ThSi2-type uranium disilicide
functional: WC
calculated electronic band gap: 0.0 eV

Er2Ir3Ga (R-3m)
functional: hybrid DFT (HSE06)
density of electronic states g(E) within roughly 0.4 eV on either side of the Fermi level: 0.465 states/eV per atom
spin polarisation in the vicinity of the Fermi level: 1.23 %
largest local spin magnetic moment μ_spin: 3.035 Bohr magnetons

Li4ReWS6 (R-3), m/n superlattice, m = 1, n = 1
functional: OFR2
density of electronic states g(E) within roughly 0.4 eV on either side of the Fermi level: 0.501 states/eV per atom

HfMoTa2O8 (P2/m), 2 + 2 superlattice
functional: r2SCAN+D3(BJ)
density of electronic states g(E) within roughly 0.4 eV on either side of the Fermi level: 0.203 states/eV per atom

Co8FeAg (P2/m), m/n superlattice, m = 1, n = 1
functional: DFT (r2SCAN)
atomic volume: 12 Å3/atom

VCrPt2 (P4/mmm), m/n superlattice, m = 1, n = 1
functional: PBEsol+DMFT
maximum long-time d-shell magnetic moment in the paramagnetic phase: 1.582 Bohr magnetons
largest equal-time local magnetic moment of any d shell: 2.589 Bohr magnetons
quasiparticle mass enhancement factor m*/mb: 2.368

ordered Ta0.5Nb0.5RuCoPt (Pmmm), m/n superlattice, m = 1, n = 1
functional: DFT (r2SCAN)
atomic volume: 14 Å3/atom

ordered Mo0.5W0.5Al5 (P312), m/n superlattice, m = 1, n = 1
functional: mBEEF
formation energy per atom: -0.2 eV atom⁻¹

MgP2 (I4122)
functional: hybrid DFT (HSE06)
atomic volume: 21 Å3/atom

MgAsP (C222), m/n superlattice, m = 2, n = 2
functional: DFT (PBEsol)
formation energy per atom: -0.3 eV atom⁻¹

LuScH2Br4 (P-6m2), m/n superlattice, m = 1, n = 1
functional: rev-vdW-DF2
remark: doubtful
average electron effective mass: 2.24 m₀

BaAg2 (P6/mmm)
functional: SevenNet-0 (machine-learned potential)
formation energy per atom: -0.3 eV atom⁻¹

Er2B3C2 (Cmmm)
functional: SevenNet-0 (machine-learned potential)
atomic volume: 12 Å3/atom

TaIr (P4/mmm)
functional: SOGGA
atomic volume: 16 Å3/atom
experiment: TaIr (Pmma): volume 15.47 Å³/atom (diffraction)

Y5B (R-3m)
functional: DFT (PBEsol)
atomic volume: 27 Å3/atom

matlockite-type bismuth oxybromide
functional: rev-vdW-DF2
atomic volume: 21 Å3/atom
experiment: volume 20.64 Å³/atom (diffraction)